WMoS₄ in Pmma, temperature: 300, carriers: electrons, doping: 19 / DFT-r2SCAN / bandgap calculated with spin–orbit coupling (SOC) 1.00 eV; vs experimental value: WMoS4 (alloy, P63/mmc): band gap 1.4 eV (photoluminescence at ambient conditions)
Cu₄B₄TeSe₇ in P2 / DFT-HSE06 / bandgap calculated with spin–orbit coupling (SOC) 2.17 eV / crystallographic density D_x 5.79 g cm⁻³ / E_hull (compound itself excluded from the hull) 37 meV/atom
SnGe₇B₂₄ in Cm / DFT-HSE06 / bandgap calculated with spin–orbit coupling (SOC) 1.75 eV / crystallographic density D_x 4.26 g cm⁻³ / E_hull (compound itself excluded from the hull) 23 meV/atom
InGa12AlN14 in P3 / derived from HSE06 and from r2SCAN's bands fitted to HSE06's (with spin-orbit coupling) / bandgap calculated with spin–orbit coupling (SOC) 3.08 eV
InGa₁₈AlN₂₀ in Pmm2, temperature: 300, bands: hse06, carriers: holes, doping: 19 / derived from HSE06 and from r2SCAN's bands fitted to HSE06's (with spin-orbit coupling) / bandgap calculated with spin–orbit coupling (SOC) 2.56 eV
Li₂MgHfNb₂W₃O₁₈ in P3 / DFT-HSE06 / bandgap calculated with spin–orbit coupling (SOC) 4.49 eV / crystallographic density D_x 6.42 g cm⁻³ / E_hull (compound itself excluded from the hull) 48 meV/atom
Te3S in P3121, temperature: 300, carriers: electrons, doping: 19 / r2SCAN's bands with HSE06's correction to the gap (with spin-orbit coupling) / bandgap calculated with spin–orbit coupling (SOC) 1.04 eV
AgGaSi2As2P2 in C2, temperature: 300, carriers: holes, doping: 19 / r2SCAN's bands with HSE06's correction to the gap (with spin-orbit coupling) / bandgap calculated with spin–orbit coupling (SOC) 1.21 eV